[DFT-r2SCAN] Ta2Mo3W3 (Pmmn), 2 + 2 superlattice: volume = 16.2 Å³ per atom
[DFT-PBEsol] monoclinic ordered Hf0.5Zr0.5Ge (No. 11), 4 + 4 superlattice: volume = 18.1 Å³ per atom
[DFT-PBEsol] orthorhombic ordered Ta0.5Nb0.5N (No. 25), 1 + 1 superlattice: volume = 11.2 Å³ per atom
[MACE-MPA-0 (machine-learned potential)] tetragonal titanium(IV) oxide (No. 141): volume = 24.9 Å³ per atom [expt.: TiO2 (P42/mnm): volume = 10.39 Å³/atom (diffraction)]
[PET-OMat-S (machine-learned potential)] cubic indium monobromide (No. 225): volume = 37.6 Å³ per atom [expt.: InBr (Cmcm): volume = 32.67 Å³/atom (diffraction)]
[DFT (LDA)] Ge2AsP (Amm2), 1 + 1 superlattice: volume = 18.8 Å³ per atom
[DFT-PBEsol] orthorhombic Mg2Zn2SSe3 (No. 42), 3 + 3 superlattice: volume = 23.3 Å³ per atom
[DFT-r2SCAN] trigonal HfRh2AsP (No. 156), 3 + 3 superlattice: volume = 16.3 Å³ per atom